| crystal | symmetry | theory | result | expt. |
|---|---|---|---|---|
| YNbO4 | P2/c | AM05 | volume per atom 12 Å³/atom | YNbO4 (C2/c): volume 12.22 Å³/atom (diffraction) |
| MgAg2TiSe4 | I-4 | PBEsol+DMFT | highest long-lived on-site d-electron moment in the paramagnetic (PM) phase 0.000 μ_B; largest equal-time local magnetic moment of any d shell 1.490 μ_B | - |